compound, space group, expt., functional, result
Cs3PrAc2Se6, C2/m, -, r2SCAN+rVV10 shifted to the HSE06 gap, refractive index in the long-wavelength limit 2.20; ε_∞ 4.83; refractive index n (λ = 589 nm) 2.32; Δn (long-wavelength limit) 0.078; Δn(589 nm) 0.105; Abbe number V_d 12
Ba3MgRuIrO9, P-3m1, -, r2SCAN shifted to the HSE06 gap, refractive index in the long-wavelength limit 2.84; ε_∞ 8.09; refractive index n (λ = 589 nm) 1.68; Δn (long-wavelength limit) 0.935; Δn(589 nm) 1.577; absorption threshold for vertical transitions at α = 1 μm⁻¹ 1.44 eV
BaLaCuS3, Pnma, -, r2SCAN+rVV10 shifted to the HSE06 gap, refractive index in the long-wavelength limit 2.43; ε_∞ 5.92; refractive index n (λ = 589 nm) 2.60; Δn (long-wavelength limit) 0.089; Δn(589 nm) 0.092; absorption threshold for vertical transitions at α = 1 μm⁻¹ 2.50 eV
Gd3CuGeS7, P6_3, -, r2SCAN shifted to the HSE06 gap, refractive index in the long-wavelength limit 2.60; ε_∞ 6.75; refractive index n (λ = 589 nm) 2.76; Δn (long-wavelength limit) 0.061; Δn(589 nm) 0.083; Abbe number V_d 12
CsRbSrI4, I4mm, -, r2SCAN shifted to the HSE06 gap with spin–orbit coupling, refractive index in the long-wavelength limit 1.74; ε_∞ 3.02; refractive index n (λ = 589 nm) 1.78; Δn (long-wavelength limit) 0.012; Δn(589 nm) 0.013; Abbe number V_d 23
Ba4InReO8, Cmmm, -, r2SCAN shifted to the HSE06 gap, refractive index in the long-wavelength limit 2.07; ε_∞ 4.28; refractive index n (λ = 589 nm) 2.11; Δn (long-wavelength limit) 0.054; Δn(589 nm) 0.052; absorption threshold for vertical transitions at α = 1 μm⁻¹ 1.58 eV
Mg2TaPt3Sb3, Cc, -, r2SCAN shifted to the HSE06 gap, refractive index in the long-wavelength limit 4.48; ε_∞ 20.1; refractive index n (λ = 589 nm) 4.44; Δn (long-wavelength limit) 0.190; Δn(589 nm) 0.259; absorption threshold for vertical transitions at α = 1 μm⁻¹ 0.56 eV
YSe2Cl2, C2/m, -, r2SCAN+rVV10 shifted to the HSE06 gap, refractive index in the long-wavelength limit 2.17; ε_∞ 4.70; refractive index n (λ = 589 nm) 2.36; Δn (long-wavelength limit) 0.331; Δn(589 nm) 0.521; absorption threshold for vertical transitions at α = 1 μm⁻¹ 2.86 eV
BaV(SO4)2, R-3, -, r2SCAN+U shifted to the HSE06 gap, refractive index in the long-wavelength limit 1.69; ε_∞ 2.87; refractive index n (λ = 589 nm) 1.71; Δn (long-wavelength limit) 0.021; Δn(589 nm) 0.022; Abbe number V_d 68
Na2SrIrO4, I-4m2, -, r2SCAN shifted to the HSE06 gap, refractive index in the long-wavelength limit 2.06; ε_∞ 4.23; refractive index n (λ = 589 nm) 2.20; Δn (long-wavelength limit) 0.403; Δn(589 nm) 0.534; absorption threshold for vertical transitions at α = 1 μm⁻¹ 2.50 eV
YFeF6, Fm-3m, -, r2SCAN+U shifted to the HSE06 gap, refractive index in the long-wavelength limit 1.42; ε_∞ 2.02; refractive index n (λ = 589 nm) 1.43; Abbe number V_d 53; absorption threshold for vertical transitions at α = 1 μm⁻¹ 5.74 eV; computed excess of the optical onset over the energy gap 0.05 eV
H2BOF3·H2O, P2_1/c, -, r2SCAN+rVV10 shifted to the HSE06 gap, refractive index in the long-wavelength limit 1.40; ε_∞ 1.96; refractive index n (λ = 589 nm) 1.41; Δn (long-wavelength limit) 0.024; Δn(589 nm) 0.025; Abbe number V_d 130
In3GaF6, Fm-3m, -, r2SCAN shifted to the HSE06 gap, refractive index in the long-wavelength limit 1.99; ε_∞ 3.97; refractive index n (λ = 589 nm) 2.13; Abbe number V_d 8.1; absorption threshold for vertical transitions at α = 1 μm⁻¹ 2.93 eV; computed excess of the optical onset over the energy gap 0.00 eV
Ba2HgO2At2, C2/m, -, r2SCAN+rVV10 shifted to the HSE06 gap, refractive index in the long-wavelength limit 2.15; ε_∞ 4.63; refractive index n (λ = 589 nm) 2.24; Δn (long-wavelength limit) 0.082; Δn(589 nm) 0.096; Abbe number V_d 19
CoSn2F11, Ibam, -, r2SCAN+U shifted to the HSE06 gap, refractive index in the long-wavelength limit 1.55; ε_∞ 2.41; refractive index n (λ = 589 nm) 1.58; Δn (long-wavelength limit) 0.062; Δn(589 nm) 0.074; Abbe number V_d 25
BaPb5S6, C2/m, -, r2SCAN shifted to the HSE06 gap with spin–orbit coupling, refractive index in the long-wavelength limit 3.50; ε_∞ 12.3; refractive index n (λ = 589 nm) 4.25; Δn (long-wavelength limit) 0.046; Δn(589 nm) 0.217; absorption threshold for vertical transitions at α = 1 μm⁻¹ 1.28 eV
BiZnO3, R3, -, r2SCAN shifted to the HSE06 gap, refractive index in the long-wavelength limit 2.43; ε_∞ 5.93; refractive index n (λ = 589 nm) 2.93; Δn (long-wavelength limit) 0.089; Δn(589 nm) 0.268; absorption threshold for vertical transitions at α = 1 μm⁻¹ 2.25 eV
SiCl2, C2/c, -, r2SCAN+rVV10 shifted to the HSE06 gap, refractive index in the long-wavelength limit 1.78; ε_∞ 3.15; refractive index n (λ = 589 nm) 1.81; Δn (long-wavelength limit) 0.029; Δn(589 nm) 0.023; Abbe number V_d 28
La4Co3O9, Pnma, -, r2SCAN+U shifted to the HSE06 gap, refractive index in the long-wavelength limit 2.12; ε_∞ 4.50; refractive index n (λ = 589 nm) 2.18; Δn (long-wavelength limit) 0.041; Δn(589 nm) 0.044; Abbe number V_d 26
RbK2MoO4, Fmm2, -, r2SCAN+U shifted to the HSE06 gap, refractive index in the long-wavelength limit 1.79; ε_∞ 3.20; refractive index n (λ = 589 nm) 1.85; Δn (long-wavelength limit) 0.072; Δn(589 nm) 0.070; absorption threshold for vertical transitions at α = 1 μm⁻¹ 2.72 eV
NaPuCl6, Fm-3m, -, r2SCAN+rVV10 shifted to the HSE06 gap, refractive index in the long-wavelength limit 1.77; ε_∞ 3.13; refractive index n (λ = 589 nm) 2.03; absorption threshold for vertical transitions at α = 1 μm⁻¹ 2.07 eV; computed excess of the optical onset over the energy gap 0.05 eV; absorption threshold for vertical transitions at α = 10 μm⁻¹ 2.27 eV
AgSc(SeO4)2, R-3, -, r2SCAN shifted to the HSE06 gap, refractive index in the long-wavelength limit 1.82; ε_∞ 3.33; refractive index n (λ = 589 nm) 1.85; Δn (long-wavelength limit) 0.014; Δn(589 nm) 0.014; Abbe number V_d 44
alpha-GaPO4, P3121, "refractive index = 1.603 (quartz type, at 589 nm), electronic permittivity = 2.57 (optical)", r2SCAN shifted to the HSE06 gap, refractive index in the long-wavelength limit 1.59; ε_∞ 2.53; refractive index n (λ = 589 nm) 1.60; Δn (long-wavelength limit) 0.011; Δn(589 nm) 0.012; Abbe number V_d 76
Rb4CdSb2, R-3m, -, r2SCAN+rVV10 shifted to the HSE06 gap, refractive index in the long-wavelength limit 2.36; ε_∞ 5.58; refractive index n (λ = 589 nm) 3.10; Δn (long-wavelength limit) 0.601; Δn(589 nm) 1.362; absorption threshold for vertical transitions at α = 1 μm⁻¹ 1.92 eV